DFT results

With r2SCAN, we obtain for TlTiSe2 (C2/c) a largest local magnetic moment (spin contribution) of 0.866 μB.
Calculations on ScVTa2O8 (No. 3) (ε_biax = +3% in the (001) plane, all other strains zero) with HSE06 yield a largest local magnetic moment (spin contribution) of 1.870 μB.
With MS-PBEl, we obtain for MnB2SiO6 (No. 148) a largest local magnetic moment (spin contribution) of 4.606 μB.
Calculations on nickel perrhenate (No. 147) (up-up-down spin configuration) with LDA yield a largest local magnetic moment (spin contribution) of 1.540 μB and a magnetic energy difference E − E(FM start) of 0.072 meV per Ni atom.
Calculations on Zr2FeIn3 (No. 194) (in the unit cell of Zr2FeAl3) with r2SCAN (remark: doubtful) yield a largest local magnetic moment (spin contribution) of 2.434 μB.
With HSE06, we obtain for C2H8MnN2O4Te2 (No. 14) (at a pressure of 8 GPa) a largest local magnetic moment (spin contribution) of 4.289 μB.
With PBEsol, we obtain for CdMnSe2 (R3m) (remark: not the ground state) a largest local magnetic moment (spin contribution) of 4.294 μB.
With HSE06, we obtain for CuAlF6 (No. 143) (remark: doubtful) a largest local magnetic moment (spin contribution) of 1.277 μB.
With vdW-DF-cx, we obtain for C12H36Cl12O6S6Tc3 (No. 2) (at a pressure of 3 GPa) a largest local magnetic moment (spin contribution) of 2.287 μB.
Calculations on Ca2FeTaO6 (No. 123) with mBEEF (remark: doubtful: the k-mesh, or the interpolation on it, may be too coarse) yield a largest local magnetic moment (spin contribution) of 4.016 μB.
With HSE06, we obtain for UPd2Si2 (I4/mmm) (+2.4% biaxial strain in the (001) plane) (remark: doubtful: the result may have an error that comes from the set-up or the analysis) a largest local magnetic moment (spin contribution) of 2.481 μB. Experimentally, unstrained UPd2Si2 (I4/mmm) has an ordered moment of 1.96 μB (powder, for U, 4.2 K, neutron diffraction).
With HSEsol, we obtain for BaMnOsO6 (No. 149) (under biaxial strain of -3% in the (0001) plane) a largest local magnetic moment (spin contribution) of 2.926 μB.